Computed values

Within PET-OMat-S (machine-learned potential), ordered GeS₁.₂₅Se₀.₅Te₀.₂₅ (Cm, monoclinic) is found to have a mean atomic volume of 22.2 Å³/atom. ordered Hf₀.₅Zr₀.₅NbO₄ (Amm2, orthorhombic) (biaxial ε∥ = +1%, (001) plane) was studied in DFT-PBEsol, where its mean atomic volume equals 10.8 Å³/atom. Within MACE-MPA-0 (machine-learned potential), NaOH (Pbcm) is found to have a mean atomic volume of 10.4 Å³/atom. Measurements on NaOH (P21/m) find a volume of 10.98 Å³/atom (diffraction). BiFeO3 (P4mm) was studied in DFT-PBEsol (remark: not the ground state), where its mean atomic volume equals 13.1 Å³/atom. Experiment gives BiFeO3 (R3c) a volume of 12.47 Å³/atom (295 K, diffraction). Within rigid-ion Morse (force field), SrAl₂ZrO₆ (Imm2, orthorhombic) (biaxial ε∥ = -0.8%, (001) plane) is found to have a mean atomic volume of 10.4 Å³/atom. Zr₃O (R3̄c, rhombohedral) was studied in MACE-MPA-0 (machine-learned potential), where its mean atomic volume equals 18.5 Å³/atom. Measurements on it find a volume of 17.83 Å³/atom (diffraction). c-Si was studied in Tersoff (force field), where its mean atomic volume equals 20.0 Å³/atom. Experiment gives it a volume of 20.02 Å³/atom (298 K, diffraction). Within DFT-PBEsol, ferroelectric LiTaO₃ (+1.6% [0001] uniaxial strain) is found to have a mean atomic volume of 10.6 Å³/atom. In experiments on unstrained LiTaO3 (R3c), the volume is 10.56 Å³/atom (diffraction). Sr2HfSnO6 (I4/m) was studied in MACE-MPA-0 (machine-learned potential), where its mean atomic volume equals 13.8 Å³/atom. CuV2S4 (Fd-3m) (at 4.5 GPa) was studied in PET-OMat-S (machine-learned potential), where its mean atomic volume equals 16.3 Å³/atom. PbSnO2 (Pmma) was studied in PBE+D3(BJ), where its mean atomic volume equals 19.1 Å³/atom. Within WC, ordered Cd₀.₅Zn₀.₅S (P3m1, trigonal) is found to have a mean atomic volume of 21.8 Å³/atom. Within PET-OMat-S (machine-learned potential), AlGa₂PAs₂ (Imm2, orthorhombic) is found to have a mean atomic volume of 22.7 Å³/atom. Within DFT-PBEsol, TiGeSiN₄ (Cm, monoclinic) is found to have a mean atomic volume of 9.7 Å³/atom. Within DFT-PBE, WMoRuCo (Pmmm, orthorhombic) is found to have a mean atomic volume of 14.0 Å³/atom. Within DFT-r2SCAN, Hf₃CN₂ (C2/m, monoclinic) (biaxial ε∥ = -2%, (001) plane) is found to have a mean atomic volume of 11.4 Å³/atom. Within PET-OMat-S (machine-learned potential), Al₅GaP₆ (P31m, trigonal) is found to have a mean atomic volume of 20.9 Å³/atom. Within PET-OMat-S (machine-learned potential), Li₄MnCo₃O₈ (P2/m, monoclinic) is found to have a mean atomic volume of 8.5 Å³/atom. Within DFT (LDA), ordered In₀.₂₅Ga₀.₅Al₀.₂₅As (Pm, monoclinic) is found to have a mean atomic volume of 23.5 Å³/atom. Within GFN1-xTB (tight binding), InGa2As3 (P63mc) is found to have a mean atomic volume of 24.6 Å³/atom. Within MACE-MPA-0 (machine-learned potential), half-Heusler NbCoSb (F-43m) is found to have a mean atomic volume of 17.5 Å³/atom. ordered Ge₀.₈Si₀.₂ (Imma, orthorhombic) (biaxial ε∥ = -0.75%, (010) plane) was studied in DFT-PBE, where its mean atomic volume equals 22.9 Å³/atom. Within PET-OMat-S (machine-learned potential), ordered In₀.₅Al₀.₂₅Ga₀.₂₅P (Pm, monoclinic) is found to have a mean atomic volume of 23.5 Å³/atom. Within DFT-PBE, NiSi (Fm3̄m, cubic) is found to have a mean atomic volume of 13.3 Å³/atom. Experimentally, NiSi (Pnma) has a volume of 12.15 Å³/atom (diffraction). Within DFT-PBE, TbNi₉Al₂ (I4₁/amd, tetragonal) is found to have a mean atomic volume of 12.7 Å³/atom. hexagonal HfB₂ was studied in DFT-PBE, where its mean atomic volume equals 9.9 Å³/atom. Measurements on HfB2 (P6/mmm) find a volume of 9.90 Å³/atom (diffraction). Within PBE+U, Gd₂Fe₁₇C (C2/m, monoclinic) is found to have a mean atomic volume of 13.2 Å³/atom. InGa₂N₃ (P6₃mc, hexagonal) (+2% [112̄0] uniaxial strain) was studied in DFT-PBEsol, where its mean atomic volume equals 12.8 Å³/atom. Within DFT-r2SCAN, Sr2BiTaO6 (Pmm2) is found to have a mean atomic volume of 16.8 Å³/atom. Fe4CoPtNi4 (Pm) was studied in DFT-PBE, where its mean atomic volume equals 11.8 Å³/atom. zinc-blende CdTe (-0.8% [001] uniaxial strain) was studied in MACE-MPA-0 (machine-learned potential), where its mean atomic volume equals 36.8 Å³/atom. When unstrained CdTe (F-43m) is measured, the volume is 34.01 Å³/atom (diffraction). Within DFT (LDA), BeBrCl (Pbam) (-3% uniaxial strain along [001]) is found to have a mean atomic volume of 22.0 Å³/atom.